Calculated properties

HSE gives W replacing Zr in hafnium zirconium nickel germanide (HfZrNi2Ge4) in P4mm (1 of 4 replaced) an electronic density of states near the Fermi level (within about 0.4 eV) of 0.447 states/eV per atom. GGA-PBEsol gives ZrYPSe(11-20) surface in R3m (5.7-Å-thick slab) a surface energy σ of 1.4 J/m^2. SevenNet-l3i5 (machine-learned potential) gives Nb replacing W in WPt3 intermetallic in P63/mmc (1 of 6 replaced) a ΔE_sub of -1.3 eV. SevenNet-0 (machine-learned potential) gives a neutral Cl vacancy in K2AgVCl6 in P-3m1 (30-atom cell, from the pure elements) an E_f of 1.7 eV. In experiments on bulk YbNi4As2 (P42/mnm), the band gap is 0 eV (a metal, no gap). GGA-PBEsol predicts that the (001) surface plane of ytterbium nickel arsenide (YbNi4As2) in P42/mnm (7.4-Å-thick slab) has a calculated bandgap energy of 0.0 eV. rev-vdW-DF2 gives a 2D sheet of Ga2TeSe in P63mc (1-layer) (remark: doubtful) an ionization potential (IP) of 5.6 eV. HSE predicts that the (100) surface of BaCdBiF in P4/nmm (9.3 Å film) has a surface energy σ of 0.5 J/m^2. HSE gives Zr replacing Sc (11-fold site) in Sc4TeSe in P21/m (1 of 16 replaced) an electronic density of states near the Fermi level (within about 0.4 eV) of 0.706 states/eV per atom. r²SCAN gives Cr replacing Zr in cubic ZrBaO3 in Pm-3m (25% Cr-doped) a net magnetic moment of the simulation cell (spin only) of 2 Bohr magnetons and a maximum site-projected spin moment of 1.944 Bohr magnetons. HISS gives rubidium potassium sodium antimonide (RbKNaSb) in P-3m1 a calculated E_g^dir of 1.097 eV. r²SCAN predicts that CaZn in P63/mmc has an electronic density of states near the Fermi level (within about 0.4 eV) of 0.679 states/eV per atom. GGA-PBEsol predicts that a neutral Te monovacancy (site 3 of 7) in cadmium zinc telluride (CdZn6Te7) in R3m (periodic cell with 42 atoms) has a calculated largest spacing between adjacent energy levels near the Fermi level of 0.756 eV and a calculated highest occupied to lowest unoccupied eigenvalue gap of 0.756 eV.